Computed values

1. BeHgMnSe3 (Imm2), cell parameters taken from BeHgCdSe3: HSE calculated Eg 1.2 eV
2. CdH5KNa2 (Immm), cell parameters taken from KNa2MgH5: r2SCAN+D4 calculated smallest valence-to-conduction band gap at the same k-point 2.475 eV
3. CsYRuH6 (F-43m): revTPSS (remark: doubtful) directional harmonic mean hole mass ⟨1/mh*⟩⁻¹ 6.078 m₀
4. ordered ZnSe0.25Te0.75 (R-3m): GGA-PBEsol (remark: without LO-TO splitting) highest Γ-point phonon frequency 153 1/cm
5. Ag4Ni (I4/m): SCAN DOS within ~0.4 eV of EF 0.579 states/eV per atom
6. magnesium nitride (R-3c), external pressure of 4 GPa: HSE calculated Eg 2.5 eV; vs observed: Mg3N2 (Ia-3) at ambient pressure: band gap = 2.8 eV
7. BaO3Sb (R-3), under biaxial strain of -2.25% in the (11-20) plane, other dimensions fixed: HISS+SOC (remark: without LO-TO splitting) highest Γ-point phonon frequency 733 1/cm; vs observed: unstrained BaO3Sb (breathing-distorted cubic perovskite, Fm-3m): highest zone-centre phonon = 672 cm⁻¹ (powder, Raman scattering)
8. gray arsenic (R-3m): rVV10 lowest q = 0 optical phonon frequency ν_opt (minus sign if imaginary) 180.7 1/cm
9. Ag3AuFr4S4 (C2/m): GGA-PBEsol polycrystalline longitudinal elastic wave velocity vl 1.614 km/s, speed of sound (shear waves, polycrystal) 0.923 km/s, Debye temperature (elastic) 94.02 K
10. 10H-zinc sulfide, (0001) in-plane biaxial strain of -1.6%: HSE calculated smallest valence-to-conduction band gap at the same k-point 3.439 eV; vs observed: unstrained ZnS (sphalerite, F-43m): band gap = 3.6 eV
11. GaKS3SeSn (P1), cell parameters taken from KGaGeSeS3: HSE calculated smallest valence-to-conduction band gap at the same k-point 3.124 eV
12. LiNi2P2 (I4/mmm), under biaxial strain of +4.5% in the (001) plane, other dimensions fixed: GGA-PBEsol lowest q = 0 optical phonon frequency ν_opt (minus sign if imaginary) 127.4 1/cm
13. CaTl2I4 (C2/m): MACE-MPA-0 (machine-learned potential) (remark: doubtful: it relaxed to a cell whose proportions differ from the given one's by over 8%) mean atomic volume 46 A^3/atom
14. BiO3Sc (Cc), (001) in-plane biaxial strain of +1.5%: PBE0 calculated smallest valence-to-conduction band gap at the same k-point 4.998 eV, E(ε) − E(0) 3.128 meV/atom, direction-averaged in-plane stress σip (positive for tension) 2.393 GPa
15. AuCa2Ga3 (Cm): r²SCAN (remark: without LO-TO splitting) highest Γ-point phonon frequency 213 1/cm
16. Na3O4Re (I-42m): r²SCAN enthalpy of formation -1.8 eV per atom
17. hexagonal close-packed iridium: vdW-DF3-opt1 (remark: without LO-TO splitting) highest Γ-point phonon frequency 203 1/cm
18. P2PbZn (I-42d), (001) in-plane biaxial strain of +2%: PET-OMat-S+D3(BJ) (machine-learned potential) lowest q = 0 optical phonon frequency ν_opt (minus sign if imaginary) 58.94 1/cm
19. As2Au3Cu3 (Fmmm): r²SCAN mean atomic volume 26 A^3/atom
20. LaO12Si2Y4 (C2/m): SevenNet-0 (machine-learned potential) bulk modulus B0 154 GPa
21. AgPt2Zn (Pmmm): GGA-PBEsol bulk modulus B0 194 GPa
22. BaHHgP (P4/nmm): HSE enthalpy of formation -0.5 eV per atom
23. Cu2SSe2Sn (Cmc21): GGA-PBEsol mean atomic volume 22 A^3/atom
24. GeLa2PTe2Y2 (P2/m): WC enthalpy of formation -1.5 eV per atom